r2SCAN meta-GGA gives Sc3Co8Ga in #160 an atomic volume of 13.4 Å^3/atom. r2SCAN meta-GGA predicts that Ag2ReF7 in #15 has an atomic volume of 14.0 Å^3/atom. r2SCAN meta-GGA gives Cr6AlSi in #200 an atomic volume of 12.4 Å^3/atom. r2SCAN+rVV10 gives C14H14N8NiO2 in #14 an atomic volume of 9.4 Å^3/atom. r2SCAN meta-GGA predicts that LuNi4Sn in #216 has an atomic volume of 13.8 Å^3/atom. In experiments on it, the volume is 14.18 Å³/atom (diffraction). r2SCAN meta-GGA gives Sr4AlSi3 in #25 an atomic volume of 29.1 Å^3/atom. r2SCAN+rVV10 predicts that Tl2AgBiCl6 in #14 has an atomic volume of 28.1 Å^3/atom. r2SCAN meta-GGA predicts that Pd8Au2In in #12 has an atomic volume of 15.7 Å^3/atom. r2SCAN meta-GGA predicts that Y2Pt5Cu5 in #47 has an atomic volume of 16.2 Å^3/atom. r2SCAN meta-GGA gives RhPtB in #31 an atomic volume of 12.4 Å^3/atom. r2SCAN meta-GGA gives La3NiIr in #12 an atomic volume of 29.3 Å^3/atom. r2SCAN meta-GGA gives Zn4Al3 in #12 an atomic volume of 15.8 Å^3/atom.